compound  symmetry  case  method  remark  result  experimental value
zinc-blende AlAs  F-43m  (110) surface, 12.2 Å film  r2SCAN  doubtful: it includes the strain energy of another functional's geometry  surface formation energy 0.86 J/m^2  -
rock-salt NaF  Fm-3m  Cl_F defect, 1 in 16  PBEsol  -  theoretical widest band gap in the vicinity of the Fermi level 5.673 eV; theoretical E_gap (HOMO-LUMO) 5.673 eV  undoped NaF (Fm-3m): band gap = 11.5 eV
MnNiO2 (110) surface  P4/mmm  6.5 Å film  LDA  not the ground state; doubtful  net spin moment 1.48 Bohr magnetons per atom  -
HfSc3Ga2Al2  C2/m  -  PBE  -  electronic DOS in a window of about ±0.4 eV centered on the Fermi energy 0.767 states/eV per atom  -
Co3NiSi4  R3  -  PET-OMat-S (machine-learned potential)  -  atomic volume 11.0 Å^3/atom  -
MgZn5O6  P31m  Cl substituting for O (site 2 of 3), 1 in 18  SevenNet-0 (machine-learned potential)  -  substitution energy E_sub 1.94 eV  -
WMoTe4  P-6m2  neutral V_Te defect (next to 3 W), 24-atom cell, from the pure elements  rVV10  -  formation energy 2.66 eV  -
YNiSi3 (100) surface  Cmmm  3.9 Å film  PBE  -  electronic DOS in a window of about ±0.2 eV centered on the Fermi energy 0.595 states/eV per atom  -
Si2N2O (010) surface  Cmc21  8.2 Å film  PBE  -  electron affinity 3.05 eV  -
InGa3Te4  P3m1  Cl_Te defect (site 2 of 4), 25% Cl  r2SCAN+rVV10  doubtful: the moment doesn't fit the electron count, so bands are partly filled on this k-mesh  net spin magnetic moment per cell 0.755 μB; highest spin moment of any atom 0.187 μB  -
CdSe  -  (10-10) film, about 11 Å thick  HSE03  -  electron affinity 4.09 eV  -
V2CO  R-3m  -  SevenNet-l3i5 (machine-learned potential)  -  single-crystal elastic constant C44 208.5 GPa  -
SrAgSeF (100) surface  P4/nmm  4.2 Å film  HSE06@PBE  -  theoretical band gap 1.95 eV  -
Nb2WCN2  P3m1  neutral N vacancy (next to 6 Nb), 24-atom cell  PBEsol  -  average outward displacement of the defect's nearest neighbors 0.016 Å; greatest distance moved by any host atom 0.017 Å  -
rutile SnO2  P42/mnm  neutral V_Sn defect, 24-atom cell  PBEsol  -  net spin magnetic moment per cell 3.998 μB; highest spin moment of any atom 0.609 μB  -
SiGe5N8  I-4  Ga_Ge defect (site 2 of 2), 10% Ga  LDA  -  net spin magnetic moment per cell 1 μB; highest spin moment of any atom 0.083 μB  -
dhcp Al (0001) surface  -  16.5 Å film  EAM (force field)  -  surface formation energy 0.91 J/m^2  Al (Fm-3m): mean surface energy = 1.1 J/m² (300 K, approximate)
bcc Fe  Im-3m  (111) surface, 4.0 Å film  WC  doubtful: it includes the strain energy of another functional's geometry  surface formation energy 3.11 J/m^2  Fe (α (bcc), Im-3m): mean surface energy = 2.2 J/m²
GaSc2AlB2N6  Cm  -  PBE  doubtful  average electron effective mass 2.63 m_0  -
Hf2Zr2C3N  R-3m  -  PBEsol  -  electronic DOS in a window of about ±0.2 eV centered on the Fermi energy 0.151 states/eV per atom  -
SnSe2  -  two-dimensional (2D) nanosheet  HSEsol  -  ionization potential (IP) 6.64 eV  -
Mg17La2  P63/mmc  neutral V_La defect (18-fold site), 38-atom cell  PBE  -  electronic DOS in a window of about ±0.4 eV centered on the Fermi energy 0.473 states/eV per atom  -
tetragonal SrHfO3  I4/mcm  -  SevenNet-0 (machine-learned potential)  -  atomic volume 13.9 Å^3/atom  -
TaN  I41md  -  RPBE  -  atomic volume 11.1 Å^3/atom  TaN (P6/mmm): volume = 11.28 Å³/atom (diffraction)
LaBi2FeO6  R3  -  HSE06  -  theoretical widest band gap in the vicinity of the Fermi level 3.196 eV; theoretical E_gap (HOMO-LUMO) 3.196 eV; highest spin moment of any atom 4.191 μB  -
Cu3Sn (0001) surface  P63/mmc  8.6 Å film  PBE  -  avg. NN distance rNN 2.641 Å; slab thickness d between the centres of the outermost atoms 6.838 Å; shortest interatomic distance 2.585 Å  -
Ga5Al2P2As5  Cm  -  PBE  -  theoretical widest band gap in the vicinity of the Fermi level 0.663 eV; theoretical E_gap (HOMO-LUMO) 0.663 eV  -
MoSi2  Fmmm  substitutional vanadium on the Mo site, under +0.75% of biaxial strain in the (110) plane, 1 in 9  LDA  doubtful: it includes the strain energy of another functional's geometry  substitution energy E_sub 0.34 eV  -
Cs2AgYCl6  Fm-3m  -  HSE06  -  theoretical widest band gap in the vicinity of the Fermi level 5.556 eV; theoretical E_gap (HOMO-LUMO) 5.556 eV  -
BaSrF4  R-3m  (11-20) surface, 6.5 Å film  HSE06@PBE  -  ionization potential (IP) 7.97 eV  -
ZnAl2  Immm  -  PBEsol  -  electronic DOS in a window of about ±0.4 eV centered on the Fermi energy 0.348 states/eV per atom  -
LiCrS2  C2/m  Ti_Cr defect, 1 in 8  PBEsol  doubtful: the moment doesn't fit the electron count, so bands are partly filled on this k-mesh  net spin magnetic moment per cell 2.663 μB; highest spin moment of any atom 2.654 μB  -